First-principles data

Formula & Symmetry & Case & Theory & Result & experimental value \\
\hline
Pb3S2Se & P-3m1 & +0.75% [0001] uniaxial strain & PBE & volume per atom 28.0 Å^3/atom & - \\
rutile (titanium dioxide) & - & +1.5% shear deformation between [001] and [100] & GW (G0W0 from PBE) & theoretical minimum vertical band gap 3.199 eV & unstrained TiO2 (rutile, P42/mnm): smallest direct gap 3.2 eV \\
CuInBr4 & C2/m & at a pressure of 1.5 GPa & PBE+D3(BJ) & CBM effective mass 0.35 mₑ & - \\
Ta2Nb2TiC5 & Cm & -1.2% biaxial strain parallel to (010) & PET-OMAD-S (machine-learned potential) & volume per atom 10.6 Å^3/atom & - \\
CaMg2Bi2 & P-3m1 & - & PBE & volume per atom 30.7 Å^3/atom & volume 29.57 Å³/atom (173 K, diffraction) \\
Na3PtMnO4 & Cmcm & - & r2SCAN & largest local magnetic moment (spin contribution) 3.600 Bohr magnetons & - \\
InBNP & P3m1 & -1.6% biaxial strain in the (0001) plane & PET-MAD-S 1.6+D3(BJ) (machine-learned potential) & total energy per atom referenced to zero strain 6.772 meV per atom; mean biaxial stress (tension positive) -5.175 GPa & - \\
AlZr2NbO8 & I-4 & - & r2SCAN & CBM effective mass 1.43 mₑ & - \\
TaMoMn4 & P6_3/mmc & - & PBE & magnetic moment per atom 0.10 μB per atom & - \\
CdGePSb & R3m & - & PET-OMAD-S (machine-learned potential) & volume per atom 26.6 Å^3/atom & - \\
ZrSi5N8 & R-3m & - & MACE-MPA-0 (machine-learned potential) & bulk modulus 251 GPa & - \\
VNb2TaO8 & P2/m & -1% biaxial strain parallel to (100) & PBE & unit-cell parameter a 4.893 angstrom; length of lattice vector c 9.593 angstrom; mass density 6.505 g/cm3; mean distance to the closest neighbouring atom 1.973 angstrom; relative change in the (100) interplanar spacing 1.168 % & - \\